Calculated properties

At the DFT-PBE level, SnGeSb4Te8 in #10 shows a mean atomic volume of 31.2 Å3/atom.
At the PET-OMat-S+D3(BJ) (machine-learned potential) level, HfSSe in P21/m shows a mean atomic volume of 23.1 Å3/atom.
According to PET-OMat-S (machine-learned potential), ZrGeSi in #15 has a mean atomic volume of 17.6 Å3/atom.
At the EAM (force field) level, NiCu5 in #12 shows a mean atomic volume of 11.7 Å3/atom.
At the MACE-MPA-0 (machine-learned potential) level, AlFe2Co3 in #164 shows a mean atomic volume of 11.7 Å3/atom.
According to PET-OMat-S+D3(BJ) (machine-learned potential), zinc-blende gallium arsenide has a mean atomic volume of 23.0 Å3/atom. In experiments on it, the volume is 22.59 Å³/atom (diffraction).
At the r²SCAN+D3(BJ) level, Hf2Sn2S3Se5 in #6 shows a mean atomic volume of 24.8 Å3/atom.
According to PET-OMat-S (machine-learned potential), In2GeCl3I3 in #160 has a mean atomic volume of 37.5 Å3/atom.